{"formula": "La4AsPBr4", "sg": "C2/m", "xc": "r²SCAN+D3(BJ)", "remark": "without LO-TO splitting", "highest Γ-point phonon frequency [cm⁻¹]": 270}
{"formula": "LaOPZn", "sg": "P4/nmm", "xc": "PBEsol", "remark": "without LO-TO splitting", "highest Γ-point phonon frequency [cm⁻¹]": 449}
{"formula": "GeSbSe₃", "sg": "R3m", "case": "using the GeSbTe₃ cell parameters", "xc": "rVV10", "remark": "without LO-TO splitting", "highest Γ-point phonon frequency [cm⁻¹]": 178}
{"formula": "C₄V₃Zr", "sg": "Pm3̄m", "xc": "HSE06", "remark": "without LO-TO splitting", "highest Γ-point phonon frequency [cm⁻¹]": 831}
{"formula": "Nb2RuNi", "sg": "P4/mmm", "xc": "HSE06", "remark": "without LO-TO splitting", "highest Γ-point phonon frequency [cm⁻¹]": 257}
{"formula": "AuLiO₂Te₂Y₂", "sg": "P4̄m2", "xc": "HSE06", "remark": "without LO-TO splitting", "highest Γ-point phonon frequency [cm⁻¹]": 473}
{"formula": "AuCa₂NZn", "sg": "P4/mmm", "xc": "HSE06", "remark": "without LO-TO splitting", "highest Γ-point phonon frequency [cm⁻¹]": 557}
{"formula": "SSc₄", "sg": "R3̄m", "case": "at p = 0.5 GPa", "xc": "PBEsol", "remark": "without LO-TO splitting", "highest Γ-point phonon frequency [cm⁻¹]": 364}
{"formula": "In4AlP5", "sg": "R3m", "xc": "PBEsol", "remark": "without LO-TO splitting", "highest Γ-point phonon frequency [cm⁻¹]": 431}
{"formula": "Au₅Ta", "sg": "C2/m", "xc": "EAM (force field)", "remark": "doubtful: it relaxed to a cell whose proportions differ from the given one's by over 8%; without LO-TO splitting", "highest Γ-point phonon frequency [cm⁻¹]": 126}
{"formula": "Fe₂Ga₂La", "sg": "I4/mmm", "xc": "r2SCAN", "remark": "without LO-TO splitting", "highest Γ-point phonon frequency [cm⁻¹]": 239}
{"formula": "rhombohedral Sb", "sg": "R-3m", "case": "-1% biaxial strain in the (11-20) plane", "measured": "unstrained Sb (A7 (Sb-I), R-3m): highest zone-centre phonon = 149.8 cm⁻¹ (300 K, Raman spectroscopy)", "xc": "SevenNet-l3i5 (machine-learned potential)", "remark": "without LO-TO splitting", "highest Γ-point phonon frequency [cm⁻¹]": 148}
{"formula": "Al₅CoPt", "sg": "Cm", "xc": "PBEsol", "remark": "without LO-TO splitting", "highest Γ-point phonon frequency [cm⁻¹]": 409}
{"formula": "Co₇Cu", "sg": "Fm3̄m", "xc": "r2SCAN", "remark": "without LO-TO splitting", "highest Γ-point phonon frequency [cm⁻¹]": 302}
{"formula": "Cl₆CsHgIn", "sg": "P312", "xc": "PET-MAD-S 1.6 (machine-learned potential)", "remark": "without LO-TO splitting", "highest Γ-point phonon frequency [cm⁻¹]": 273}
{"formula": "AlFe₂Zr₂", "sg": "Immm", "case": "under uniaxial strain of +3% in the [100] direction", "xc": "HSE12", "remark": "without LO-TO splitting", "highest Γ-point phonon frequency [cm⁻¹]": 326}